First-principles data

Formula	Space group	Method	Remark	Formation energy from the elements [eV atom⁻¹]	lab value
In6N5As	Cm	GGA-PBEsol	doubtful: it includes the strain energy of another functional's geometry	-0.05	-
CSi11	P3m1	DFT-LDA	doubtful: it includes the strain energy of another functional's geometry	0.19	-
ordered Mo0.5W0.5O3	P4/mmm	GGA-PBE	-	-2.01	-
ScH2F	P4/mmm	r²SCAN	-	-1.60	-
Sr2BiTaO6	Pmm2	r²SCAN	-	-2.62	-
SnGeSb4S8	R-3m	r²SCAN	doubtful: it includes the strain energy of another functional's geometry	-0.24	-
CuO	P63mc	vdW-DF-C09	-	-0.53	CuO (tenorite, C2/c): formation enthalpy -157.3 kJ/mol (298 K)
InGa2As3	P3m1	GGA-PBEsol	-	-0.24	-
HfTi2O6	C2	GGA-PBE	doubtful: it includes the strain energy of another functional's geometry	-3.10	-
AuInBr4	C2/m	PET-OMat-S+D3(BJ) (machine-learned potential)	-	-0.71	-
HfTa2C3	I4/mmm	GGA-PBE	-	-0.78	-
Na2AlBZrO6	R3m	GGA-PBE	-	-2.52	-
CaMn3Te4	P-3m1	PET-OMat-S (machine-learned potential)	not the ground state	-0.47	-
Li2ZnCrF7	Ima2	PBE+U	-	-2.96	-
V5HfCN5	P3m1	PET-OMAD-S (machine-learned potential)	-	-1.17	-
Ba2ZrPbO6	P4/mmm	GGA-PBEsol	-	-2.54	-
GeSiCSn	R3m	rev-vdW-DF2	-	0.35	-
SnGeSiS6	Cc	SCAN	doubtful: it includes the strain energy of another functional's geometry	-0.48	-
ordered Sc0.5Al0.5N	C2/m	PET-OMAD-S (machine-learned potential)	-	-1.61	-
VCo2Ni13Ga4	P4/mmm	GGA-PBE	-	-0.26	-
Bi2SeTe2	C2/m	DFT-LDA	-	-0.15	Bi2SeTe2 (R-3m): formation enthalpy -102 kJ/mol (at 298 K, by electromotive force measurements)
TaHf2C3	Immm	DFT-LDA	doubtful: it includes the strain energy of another functional's geometry	-0.96	-
Si3Ge2	R-3m	DFT-LDA	-	0.54	-
CaMgS2	Imma	GGA-PBEsol	-	-1.82	-
Pb6SeTe5	P2/m	GGA-PBE	doubtful: it includes the strain energy of another functional's geometry	-0.41	-
WSTe	P-3m1	PBE+D3(BJ)	-	-0.45	-
Ba2Mn2Bi2O	P63/mmc	GGA-PBEsol	not the ground state	-0.83	-
PbSi3C4	P3m1	PBEsol+SOC	doubtful: it includes the strain energy of another functional's geometry	0.39	-
GeBiSbSe4	I-4m2	GGA-PBEsol	-	-0.19	-
W3VS7Se	P3m1	optB88-vdW	doubtful: it includes the strain energy of another functional's geometry	-0.99	-
Gd2Ti2O5Se2	I4/mmm	PBE+U	-	-3.20	-
SrAl2HfO6	R32	r²SCAN+rVV10	-	-3.35	-